DFT results

R-Nb<sub>2</sub>O<sub>5</sub>, uniaxial strain ∥ [001]: -1.2%
functional: DFT (r2SCAN)
hole eff. mass (directional harmonic avg.): 1.909 m0
E<sub>strained</sub> − E<sub>unstrained</sub>: 1.627 meV/atom
σ<sub>uniaxial</sub> (tensile > 0): -2.877 GPa

orthorhombic NbPdSi [Pnma], (010) plane strained biaxially by +2.4%, remaining dimensions unchanged
functional: MS-B86bl
DOS within ~0.4 eV of E<sub>F</sub>: 0.559 states/eV per atom

InGaO3 [P61]
functional: DFT (PBEsol)
remark: doubtful
hole eff. mass (directional harmonic avg.): 8.726 m0

Fe7Pd9 [I4/mmm], +0.5% biaxial strain in the (110) plane
functional: DFT (PBEsol)
remark: not the ground state
volume per atom: 13 Å^3/atom

monoclinic HfSnS<sub>4</sub> [P2/m]
functional: PBEsol0
calculated band gap: 1.5 eV

trigonal CsGeBiCl<sub>6</sub> [P312]
functional: mBEEF
volume per atom: 36 Å^3/atom

RbAuO2 [Cmcm]
functional: DFT (PBEsol)
ρ<sub>calc</sub>: 6.023 g/cm³
mean NN distance: 2.216 Å
lattice parameter a: 4.693 Å
b: 12.15 Å
c lattice constant: 6.082 Å
mean Rb-site bond distance (CN = 6): 2.916 Å
measured: density 6.2 g/cm³ (KCuO2 type, X-ray diffraction), a = 4.56, b = 12.3, c = 5.96 Å (diffraction, on the paper's own axes)

rhombohedral Pb<sub>3</sub>Zn<sub>2</sub>Se<sub>2</sub>Te<sub>3</sub> [R3m]
functional: DFT (r2SCAN)
ρ<sub>calc</sub>: 7.138 g/cm³
mean NN distance: 2.832 Å
lattice parameter a: 4.298 Å
c lattice constant: 56.40 Å
mean Zn-site bond distance (CN = 6): 3.008 Å

hexagonal V<sub>3</sub>Co [P6<sub>3</sub>/mmc]
functional: rev-vdW-DF2
DOS within ~0.2 eV of E<sub>F</sub>: 1.389 states/eV per atom

trigonal MnNb<sub>2</sub>S<sub>4</sub>Se<sub>2</sub> [P3m1], FM spin arrangement
functional: r2SCAN+rVV10
magnetic moment per atom: 0.3 μ_B/atom

orthorhombic Cu<sub>2</sub>Ni<sub>2</sub>Al<sub>5</sub>Si<sub>3</sub> [Fmm2]
functional: PET-OMat-S (machine-learned potential)
remark: without LO-TO splitting
top zone-centre optical mode: 358 cm-1

Pd20AgAu3 [I4/mmm], +2.4% uniaxial strain along [110]
functional: DFT (r2SCAN)
lattice parameter a: 5.597 Å
c lattice constant: 23.57 Å
ρ<sub>calc</sub>: 12.72 g/cm³
mean NN distance: 2.742 Å
shortest center-to-vertex distance in the Ag coordination polyhedron: 2.799 Å
distance from Ag to its farthest first-shell neighbor: 2.872 Å